First-principles data

Within DFT (r2SCAN), CuPt-ordered In0.5Ga0.5As is found to have a volume of 25.6 Å³ per atom.
ZrGeO4 (I-4m2) (P = 2 GPa) was studied in DFT (PBEsol) (remark: without LO-TO splitting), where its highest zone-center phonon frequency equals 730 cm⁻¹. Measurements on ZrGeO4 (I41/a) at ambient pressure find a highest zone-centre phonon of 802 cm⁻¹ (powder, Raman spectroscopy).
Within DFT (PBEsol), ScMn6Sn3Si3 (P-6m2) (biaxially strained by +2.4% in the (0001) plane) is found to have a net magnetic moment of 0.90 μB per atom.
KLiNb2O6 (R32) (P = 16 GPa) was studied in DFT (PBEsol), where its hole mass (harmonic mean over directions) equals 1.539 m_e.
WSTe (R3m) was studied in GW (G0W0 from PBE), where its computed smallest direct gap equals 1.780 eV.
Within DFT (PBE), a sheet of HfSSe is found to have a hole mass (harmonic mean over directions) of 0.211 m_e.
Within PW91, Sc2InGaN4 (Pmm2) is found to have a volume of 11.5 Å³ per atom.
ZnHgSe2 (P4/mmm) (at 1.5 GPa) was studied in DFT (r2SCAN), where its volume equals 21.1 Å³ per atom.